Simulation summary

crystal, space group, case, functional, remark, atomic volume [A^3/atom], observed
In3GaO6, "R-3, #148", "R-3 ordered phase, 50% dissimilar pairs", SevenNet-0+D3(BJ) (machine-learned potential), -, 12.2, -
SiGe, "P-6m2, #187", +0.8% [11-20] uniaxial strain, PBE, -, 22.1, -
cubic PbTiO3, "Pm-3m, #221", pressurized to 3 GPa, MACE-MPA-0 (machine-learned potential), -, 12.4, PbTiO3 (P4mm) at ambient pressure: volume 12.63 Å³/atom (diffraction)
ScCuS2, P3m1, at 1.5 GPa, PBE, -, 18.1, ScCuS2 (P3m1) at ambient pressure: volume 18.40 Å³/atom (diffraction)
LiYCrO4, "P2_1/c, #14", -, PBE+U, -, 13.0, -
LaIr3Si2, "P6/mmm, #191", -, PBEsol, -, 16.6, -
Zr2Ti2NbN5, "C2/m, #12", -, PET-MAD-S 1.6 (machine-learned potential), -, 10.9, -
TaAg2, "I4/mmm, #139", pressurized to 9 GPa, EAM (force field), doubtful: it relaxed to a cell whose proportions differ from the given one's by over 8%, 16.4, -
AlGa3O6, R3, -1% biaxial strain in the (0001) plane, PBE, -, 9.6, -
MgCd2S3, "P6_3mc, #186", (10-10)-plane biaxial strain: +1%, PBE, -, 25.3, -
rutile NiF2, -, -, PET-OMat-S (machine-learned potential), -, 11.5, volume 11.12 Å³/atom (diffraction)
Pb4SiC3, "P3m1, #156", pressurized to 2 GPa, LDA, -, 18.5, -
AlBNAs, "P-6m2, #187", -, PBE+D3(BJ), -, 14.9, -
PdAu, "R-3m, #166", (10-10)-plane biaxial strain: +1.5%, EAM (force field), -, 16.0, -
delta-Al3Ni2, "P-3m1, #164", +0.8% [0001] uniaxial strain, SevenNet-l3i5 (machine-learned potential), -, 13.9, -
NbCl2Br2, "Cm, #8", pressurized to 3 GPa, PET-OMat-S+D3(BJ) (machine-learned potential), -, 23.8, -
bcc Fe, "Im-3m, #229", -, r²SCAN, -, 11.7, "volume 11.64 Å³/atom (10 K, diffraction)"
SrTaNO2, C2/m, -, PET-MAD-S 1.6 (machine-learned potential), -, 13.2, -
HfV2TiSi8, Cm, +0.5% biaxial strain in the (001) plane, MACE-MPA-0 (machine-learned potential), -, 14.2, -
CdGe2I6, P-3m1, -, LDA, -, 33.9, -
TiAs, "Fm-3m, #225", -, LDA, -, 16.4, -
Hf4ZnSn, "C2/m, #12", (001)-plane biaxial strain: +3%, PET-OMat-S (machine-learned potential), -, 21.7, -
B2 CoAl, "Pm-3m, #221", -, PBE, -, 11.7, -
Ba4CaSn5O15, "P4/mmm, #123", -, rigid-ion Morse (force field), -, 13.8, -